Computed values

compound & symmetry & system & method & remark & result & measured \\
\hline
GdY2O4Cl & P4/mmm, tetragonal & pressure: 3 GPa & PBE & - & cell parameter a 3.893 Å; length of lattice vector c 8.780 Å; theoretical density 5.422 g/cc; mean nearest-neighbour distance 2.343 Å; Gd-site bond length averaged over the 8 nearest neighbours 2.405 Å & - \\
Mg3Zn5O8 & Pm & +2% uniaxial strain along [001], other dimensions held & LDA & - & harmonic average of the effective mass of holes over crystal directions 0.710 m0; E_strained − E_unstrained 2.656 meV/atom; longitudinal stress in uniaxial tension (+) or compression (−) 4.025 GPa & - \\
SnGeSi6 & P-42m & at 1.5 GPa & PBE0@PBE & - & computed direct gap Eg,dir 1.226 eV & - \\
Ti3Co3Ge2Si & P-6 & - & PBE & - & mean density of states in a window of roughly ±0.2 eV centred on EF 0.816 states/eV per atom & - \\
6H-carborundum & - & ε_biax = +4.5% in the (0001) plane, all other strains zero & revPBE & - & computed direct gap Eg,dir 3.054 eV & unstrained SiC (3C, F-43m): smallest direct gap 6.0 eV (298 K) \\
SnGeSi & Cm, monoclinic & ε_biax = +2.4% in the (100) plane, all other strains zero & PBE & - & mean nearest-neighbour distance 2.553 Å; minimum first-shell distance around Sn 2.616 Å; longest Sn bond length in the first coordination shell 2.829 Å & - \\
Ge2Si & I4/mmm & - & PBE & - & mean atomic volume 18.7 Å^3/atom & - \\
HfMoN2 & P-6m2, hexagonal & shear strain of +3% between the [11-20] and [1-100] directions & PBEsol & doubtful & E_strained − E_unstrained 1.436 meV/atom & - \\
BaMn2SbBi & P3m1, trigonal & - & MACE-MPA-0 (machine-learned potential) & - & compression modulus 32 GPa & - \\
Ga3P2As & Imm2, orthorhombic & - & PBEsol & - & S-wave velocity of the polycrystalline material 3.296 km s⁻¹; Debye temperature from elastic constants 395.1 K & - \\
CoNiGeSi & Pmc21 & -1.5% uniaxial strain along [100] & PBEsol & - & computed Eg 0.00 eV & - \\
NaCl-type aluminium antimonide & - & - & LDA & doubtful: it includes the strain energy of another functional's geometry & energy relative to zinc blende 205.1 meV/atom & - \\
Li2RbBiI6 & Fm-3m & - & SevenNet-0 (machine-learned potential) & without LO-TO splitting & highest Γ-point phonon frequency 210 cm^-1 & - \\
Ti3C2 & R3m, rhombohedral & +3% (0001) biaxial strain & LAK & - & mean atomic volume 13.0 Å^3/atom & - \\
GeSi3 & P2/m, monoclinic & ε_[100] = -1%, uniaxial & PET-OMAD-S (machine-learned potential) & without LO-TO splitting & highest Γ-point phonon frequency 490 cm^-1 & Si0.75Ge0.25 (diamond-type random alloy, Fd-3m): highest zone-centre phonon 502 cm⁻¹ (film, 300 K, Raman scattering) \\
Hf2NbNiSi4 & Pm, monoclinic & - & PET-OMat-S (machine-learned potential) & - & mean atomic volume 16.0 Å^3/atom & - \\
rutile-type zinc difluoride & - & - & GW (G₀W₀@PBE) & - & computed direct gap Eg,dir 6.982 eV & band gap 7.0 eV \\
FeNi3Si8 & Cmmm, orthorhombic & - & GFN1-xTB (tight binding) & - & mean atomic volume 14.6 Å^3/atom & - \\
Al2PSb & R3m, rhombohedral & -0.8% (11-20) biaxial strain & PBEsol & - & E_strained − E_unstrained 1.382 meV/atom; mean in-plane normal stress in the tension-positive convention -1.092 GPa & - \\
delta-tungsten mononitride & - & +1.6% strain along [1-100], no Poisson relaxation & PBE & - & mean density of states in a window of roughly ±0.2 eV centred on EF 0.531 states/eV per atom; average Fermi velocity 6.831 10⁵ m/s; E_strained − E_unstrained 4.951 meV/atom; longitudinal stress in uniaxial tension (+) or compression (−) 9.632 GPa & - \\
NbMoV2O8 & Pmmm, orthorhombic & +1.6% (001) biaxial strain & SevenNet-l3i5 (machine-learned potential) & - & mean atomic volume 11.7 Å^3/atom & - \\
Si5C3Ge2 & R3m & +2% biaxial strain in the (0001) plane & PBE & - & strain perpendicular to the (0001) plane -1.348 % & - \\
monoclinic WO2 & P21/c & on the lattice of HfO2 & PBEsol & - & mean nearest-neighbour distance 2.077 Å; W-site bond length averaged over the 7 nearest neighbours 2.126 Å & - \\
Ti6BSi2 & P-62m, hexagonal & - & r2SCAN & - & mean density of states in a window of roughly ±0.2 eV centred on EF 0.573 states/eV per atom & - \\